Crystal; Symmetry; System; Method; Remark; Highest optical phonon frequency at Γ [1/cm]; measured
orthorhombic Pt2AgZn; Pmmm; +2% isotropic strain within the (100) plane; DFT (PBEsol); without LO-TO splitting; 189; -
wurtzite AlAs; P63mc; -; DFT (PBE); without LO-TO splitting; 350; AlAs (zinc blende, F-43m): highest zone-centre phonon = 363 cm⁻¹ (Raman)